Calculated properties

crystal, symmetry, theory, result, observed
Ca2Mn2AsCl5, No. 164, r2SCAN+U+rVV10, ρ_calc 2.93 g/cm3; ΔE vs. competing phases -27 meV atom⁻¹, -
ilmenite CdTiO3, No. 148, PBE, average volume per atom 12.2 Å3/atom, volume = 11.85 Å³/atom (diffraction)
KN3, P3121, PBE0, average volume per atom 17.6 Å3/atom, KN3 (I4/mcm): volume = 16.62 Å³/atom (diffraction)
TlI, I-43m, r²SCAN, magnetic moment 0.00 μB per atom, -